crystal	space group	case	theory	remark	result	experimental value
Fr2WOCl5	I4mm	+3% biaxial strain in the (001) plane	HSE06	-	ΔE vs. the undeformed cell 2.360 meV per atom; ⟨σ∥⟩ (tension positive) 0.314 GPa	-
MgV₂Rh₃	P4/mmm	at the lattice parameters of MgTi₂Rh₃	HSE06	-	computed band-gap energy 0.00 eV	-
Nb₄AsP₃	C2	+0.75% isotropic strain within the (001) plane	optB88-vdW	-	DOS near EF (about ±0.2 eV) 0.139 states/eV per atom	-
LaAs₂O₄Br	P4/mmm	-	CAM-B3LYP	-	computed band-gap energy 3.45 eV	-
YNiSiN	P4/nmm	at the lattice parameters of LaNiSiN	BEEF-vdW	-	DOS near EF (about ±0.2 eV) 0.449 states/eV per atom	-
HfTa2W3	Amm2	-	PBEsol	-	compression modulus 231 GPa	-
WTaSi₂	P6̄m2	-	BEEF-vdW	-	average volume per atom 15.6 Å³/atom	-
Hg₂Cu₃	C2/m	-	HSE06	without LO-TO splitting	maximum zone-center phonon frequency (no LO-TO splitting) 184 cm⁻¹	-
Ga₃Al₂AsSb₄	R3m	-0.8% uniaxial deformation along [0001]	PBEsol	-	DOS near EF (about ±0.2 eV) 0.044 states/eV per atom; ΔE vs. the undeformed cell 0.541 meV per atom; uniaxial stress σ (positive in tension) -0.772 GPa	-
InAlN2	P3m1	-0.5% biaxial strain in the (11-20) plane	DD-PBE0	-	computed minimum vertical band gap 2.111 eV	Al0.5In0.5N (alloy, wurtzite, P63mc): optical gap = 2.56 eV (film, sputtered on sapphire, degenerate n-type 10^20-10^21 cm-3, Burstein-Moss shifted)
Si4GeSn3	R3	-	HSE06	doubtful: it includes the strain energy of another functional's geometry	ΔHf 0.32 eV atom⁻¹	-
Ag₂SiS₃	P2₁/c	-	mTASK	-	computed band-gap energy 2.84 eV	-
Hf₂ZrTi₃Al₆	C2/m	-	r²SCAN	-	ΔHf -0.43 eV atom⁻¹	-
BaGa₂SeSTe₂	Ama2	-	PBE0	-	computed band-gap energy 2.68 eV	-
C54 RuAl₂	-	pressure: 4 GPa	PBEsol	-	GH 117.5 GPa; Hill-averaged Young's modulus 294.1 GPa; isotropic Poisson ratio (VRH) 0.252; polycrystalline longitudinal sound velocity 7.440 km s⁻¹; shear sound speed (polycrystalline) 4.286 km s⁻¹; Debye temperature ΘD from the average sound velocity 596.3 K	RuAl2 (orthorhombic TiSi2 type, Fddd) at ambient pressure: Debye temperature = 520 K (ceramic, from elastic constants, ultrasonic pulse echo)
KNbO₃ (potassium niobate)	R3̄	-	r2SCAN+D3(BJ)	without LO-TO splitting	maximum zone-center phonon frequency (no LO-TO splitting) 793 cm⁻¹	KNbO3 (orthorhombic perovskite, Amm2): highest zone-centre phonon = 602 cm⁻¹ (ceramic, 300 K, Raman scattering)